Computed values

Crystal  Symmetry  Case  Theory  Remark  Result  measured
AcCuO₂  R-3m  -  DFT (r2SCAN)  -  mean surface energy of the equilibrium shape 0.62 J/m²; share of the equilibrium shape on its main form of face 89 %; flatness of the equilibrium shape 1; elongation of the equilibrium shape 1.49; sphericity of the equilibrium shape 0.83; formation energy of a 5 nm particle -2.346 eV per atom  -
PaOs (210) surface  Pm-3m  -  DFT-PBE  perhaps lowered by a distortion  surface energy 1.15 J/m2  -
KAs4O6I  P6/mmm  -  r²SCAN+rVV10  -  volume 18.1 Å³/atom  volume 18.45 Å³/atom (diffraction)
BaNbS₃ (10-10) surface  P6₃/mmc  -  DFT (r2SCAN)  -  work function 3.35 eV  -
ThCu2Si2  I4/mmm  -  r²SCAN+rVV10  -  density 8.42 g/cm³; energy above competing phases -83 meV/atom; cohesive energy 5.46 eV/atom; states at Fermi level 0.26 per eV per atom  -
Si₄BC₄P  P3m1  -  DFT (r2SCAN)  -  density 3.14 g/cm³; cohesive energy 6.15 eV/atom  -
MgMoO₃ (211) surface  P-1  -  DFT (r2SCAN)  -  surface energy 1.64 J/m2  -
Mo(100)|CaO|MnO|ZnO at −1% strain  -  -  VASP (PBE+U)  -  work function 3.39 eV; ordering energy 25.0 meV; film's stress -2.49 N/m; work of separation 2.96 J/m²  -
Ba–O in 8 nm of Ga18In18N36  -  -  VASP (PBE+U)  -  level above the valence edge 0.6068 eV; barrier to electron capture 0.234 eV  -
Si: silicon with 1 As and 1 B added, and 1 Si removed, in charge state +1, structure a62224  -  -  Ours   (PBEsol)  -  energy from the start -0.19 eV  -
Ge(111) terminated with 2/3 H and 1/3 SH  -  -  Ours   (LDA)  -  grafting energy -0.125 eV per site; ionisation potential 4.69 eV; electron affinity 4.69 eV  -
LaNiSi2  Cmcm  (150) surface, no spin  DFT (r2SCAN)  -  surface energy 1.35 J/m2  -
Y₄N₂Te₃  C2/m  -  DFT (r2SCAN)  -  net moment 0.00 μB/atom  -
CaZrNb2N4  R-3m  -  DFT-PBE  -  energy of formation -1.27 eV/atom  -
ZrAuGa  P-6m2  -  r²SCAN+rVV10  -  volume 18.3 Å³/atom  -
CsPb2Cl9  P63/mmc  -  r²SCAN+rVV10  -  density 3.39 g/cm³; energy above competing phases 109 meV/atom; cohesive energy 2.69 eV/atom  -
KNaSc2O4  R-3m  -  DFT (r2SCAN)  -  calculated least direct gap 4.92 eV  -
Nd₃CuAl₅  Amm2  spin-paired calculation  DFT (r2SCAN)  -  energy of formation -0.48 eV/atom  -
GeSiO₄  I4₁md  -  DFT (r2SCAN)  -  net moment 0.00 μB/atom  -
strontium thioaluminate  P2₁  -  DFT (r2SCAN)  -  volume 24.8 Å³/atom  -
NaLa5H5S4  R3m  -  DFT (r2SCAN)  -  volume 20.0 Å³/atom  -
CuScO2, doped with 10^19.98 cm⁻³ Mg, grown at 350 °C with anion share 1 and copper share 1 and 10^−0.5 bar of hydrogen, annealed at 350 °C  -  -  VASP (PBEsol with hybrid band edges)  hydrogen from H2 or its compound with the anion, whichever gives it the lower chemical potential  acceptor level 0.256 eV  -
HoOF  R-3m  -  the free ion's multiplets  -  free f ion's effective moment at 300 K 10.5 μB  -
WSe₂ doped to 10^20.7 cm⁻³ with niobium and grown at 1100 °C with the anion chemical potential a fraction 0.6 of the way from the anion-poor to the anion-rich limit  -  -  Ours   (r²SCAN)  -  log10 of the holes per cm³ 20.70; acceptor level 0.0823 eV; log10 of the solubility per cm³ 21.08; supersaturation -0.265 eV  -
α-disodium molybdate  -  -  GW (G0W0 from r²SCAN)  -  calculated band gap 7.47 eV  optical gap 4.57 eV (absorption edge from [F(R)hv]^2 plot, UV-Vis diffuse reflectance)
H–Si₃–Br slab at a strain of −1.5% and a hole doping level of 8×10¹² cm⁻²  -  -  Ours   (LDA, rigid bands)  -  Stark shift of the gap -56 meV  -
2 nm of Zr-doped HfO₂ (isolated dopants) on an interfacial layer of SiO₂ 1.6 nm thick with a dipole of +0.3 V  -  -  Ours   (r²SCAN, Freysoldt)  -  binding energy 0.000 eV; log10 of the threshold drift in mV -0.645; log10 of the gate leakage in A/cm² -4.62; log10 of the telegraph noise in µV 1.86  -
FeCo2Sn3  Cmmm  -  DFT (r2SCAN)  -  energy of formation 0.06 eV/atom  -
perovskite barium metastannate  -  -  PET-OMat, on slabs that it relaxed and DFT didn't  -  mean surface energy of the equilibrium shape, from slabs that a learned potential alone relaxed 1.01 J/m²; share of the equilibrium shape on its main form of face, from slabs that a learned potential alone relaxed 46 %; flatness of the equilibrium shape, from slabs that a learned potential alone relaxed 1; elongation of the equilibrium shape, from slabs that a learned potential alone relaxed 1; sphericity of the equilibrium shape, from slabs that a learned potential alone relaxed 0.97  -
SiC (polytype 4H, dopant Al, dopant concentration 10^18.82/cm³, growth temp. 1600 °C, anion share 1)  -  -  HSE06 defect energies in mass action  -  log10 of the holes per cm³ 17.67; log10 of the compensating charge per cm³ 13.91; supersaturation -0.452 eV  -
KRh₂As₂ (001) surface  I4/mmm  terminated at a different atomic plane  r²SCAN+rVV10  -  surface energy 0.65 J/m2  -
Cu₆Ga₄S₉  Cm  element: Cu, temperature: 600, vacancies: 0  PET-MAD, by classical dynamics  -  activation energy of Cu's diffusion in the perfect crystal, in dynamics under a universal potential 0.17 eV  -